DFT results

We ran DFT (r2SCAN) on rhombohedral HgLaSSb [R-3m, rhombohedral] ((0001) biaxial strain, ε = -2.4%) and found that its unit-cell parameter a is 4.638 Å, its cell parameter along the c axis is 36.43 Å, its calculated density is 7.243 g/cm3, its average nearest-neighbor distance is 2.805 Å, its shortest S–X distance (X in the first shell) is 2.798 Å and its longest S–neighbour distance in the first coordination sphere is 2.934 Å. We ran DFT (r2SCAN) on RhN2 [Pnnm] and found that its mean atomic volume is 9.2 A^3/atom. We ran DFT (r2SCAN) on AlB4N5 [I-4] and found that its C33 is 638.3 GPa, its C44 is 339.2 GPa, its Poisson's ratio (Voigt–Reuss–Hill average) is 0.175, its empirical-model Hv is 42.41 GPa, its polycrystalline P-wave velocity is 14.32 km s⁻¹ and its polycrystalline transverse sound velocity is 8.990 km s⁻¹. When CaO [Pm-3m] (at 6 GPa) is calculated with SCAN+rVV10, the electron band mass is 0.58 m0. Experimentally, CaO (phase not stated) at ambient pressure has an electron mass of 0.68 m_e (700 to 800 K, polaron, Hall mobility). When monoclinic PtS3SeV [Pm, monoclinic] is calculated with DFT-LDA, the magnetic moment per atom is 0.15 μ_B/atom. When Zr2TiWSi4 [Pm] (+2.25% biaxial strain in the (001) plane) is calculated with PET-OMat-S (machine-learned potential), the E_strained − E_unstrained is 14.49 meV per atom and the mean in-plane stress (negative in compression) is 5.920 GPa. When trigonal GaHSiSr [P3m1, trigonal] ((10-10) biaxial strain, ε = +1.2%) is calculated with PBEsol+D3, the mean atomic volume is 18.2 A^3/atom. In the lab, unstrained GaHSiSr (P3m1) shows a volume of 19.00 Å³/atom (diffraction). We ran HSE06+D3 on triclinic C10H12N2O8S2 [P-1, triclinic] ((001) biaxial strain, ε = -2%) and found that its calculated Eg^dir is 5.179 eV. When tetragonal Al2Co2HfIr2Re [P-4m2, tetragonal] is calculated with MACE-MPA-0 (machine-learned potential), the C44 is 102.3 GPa, the Poisson's ratio (Voigt–Reuss–Hill average) is 0.352, the polycrystalline P-wave velocity is 4.898 km s⁻¹, the polycrystalline transverse sound velocity is 2.343 km s⁻¹ and the θD from the mean sound velocity is 323.8 K. We ran MS-B86bl on hexagonal Ag3Co2Hf3 [P-62m, hexagonal] and found that its ΔEf is -0.24 eV per atom. We ran DFT (PBEsol) on cubic Co4HfZr [F-43m, cubic] and found that its electronic DOS in a window of about ±0.2 eV centered on the Fermi energy is 1.281 states/eV per atom, its Voigt–Reuss–Hill shear modulus is 103.6 GPa, its VRH-averaged elastic modulus E is 267.6 GPa, its C11 is 326.7 GPa, its C12 is 157.2 GPa and its C44 is 118.5 GPa. We ran hybrid DFT (HSE06) on monoclinic AlKTe2 [C2/c, monoclinic] and found that its calculated bandgap energy is 3.00 eV. We ran hybrid DFT (HSE06) on FeCo3Pt4Ni6 [Pm] (remark: doubtful: the cell isn't fully relaxed) and found that its magnetic moment per atom is 1.17 μ_B/atom. When rhombohedral In4Ti7 [R-3m, rhombohedral] (under uniaxial strain of -0.5% in the [0001] direction) is calculated with MACE-MPA-0 (machine-learned potential), the E_strained − E_unstrained is 0.239 meV per atom and the stress along the uniaxial loading direction (positive for tension) is -0.793 GPa. When In4Al3As4P3 [R3m] (at 6 GPa) is calculated with DFT (r2SCAN), the unit-cell parameter a is 4.020 Å, the cell parameter along the c axis is 69.30 Å, the calculated density is 4.790 g/cm3, the average nearest-neighbor distance is 2.439 Å, the shortest P–X distance (X in the first shell) is 2.307 Å and the longest P–neighbour distance in the first coordination sphere is 2.510 Å. We ran DFT (r2SCAN) on rhombohedral Al3Ga2N3P2 [R3m, rhombohedral] and found that its electronic DOS in a window of about ±0.2 eV centered on the Fermi energy is 0.050 states/eV per atom. When monoclinic AlGa2P3 [Cm, monoclinic] (external pressure of 4 GPa) is calculated with WC, the mean atomic volume is 19.7 A^3/atom. When cubic FMg6NSiSn [F-43m, cubic] (under uniaxial strain of -1.6% in the [111] direction) is calculated with vdW-DF3-opt1, the E_strained − E_unstrained is 1.425 meV per atom and the stress along the uniaxial loading direction (positive for tension) is -1.724 GPa. We ran MACE-MPA-0 (machine-learned potential) on trigonal Al3HfRh8 [P3m1, trigonal] and found that its mean atomic volume is 15.5 A^3/atom. When tetragonal O2TeY2 [I4/mmm, tetragonal] ((110) biaxial strain, ε = +1%) is calculated with optB88-vdW, the mean atomic volume is 19.6 A^3/atom. When NaCl-type CdTe (under uniaxial strain of -0.8% in the [001] direction) is calculated with WC, the electronic DOS in a window of about ±0.2 eV centered on the Fermi energy is 0.488 states/eV per atom and the average band velocity magnitude at EF is 5.636 10⁵ m/s. We ran MACE-MPA-0 (machine-learned potential) on tetragonal CoFeGa2Ir2Mn2 [P-4m2, tetragonal] and found that its mean atomic volume is 13.2 A^3/atom. We ran PET-MAD-S 1.6 (machine-learned potential) on tetragonal Al2N4ScY [I-4m2, tetragonal] and found that its ΔEf is -1.55 eV per atom. We ran SevenNet-l3i5 (machine-learned potential) on hexagonal Mn3Pb [P63/mmc, hexagonal] (external pressure of 2 GPa) and found that its C44 is 66.35 GPa, its Poisson's ratio (Voigt–Reuss–Hill average) is 0.202, its polycrystalline P-wave velocity is 4.027 km s⁻¹, its polycrystalline transverse sound velocity is 2.461 km s⁻¹ and its θD from the mean sound velocity is 330.2 K.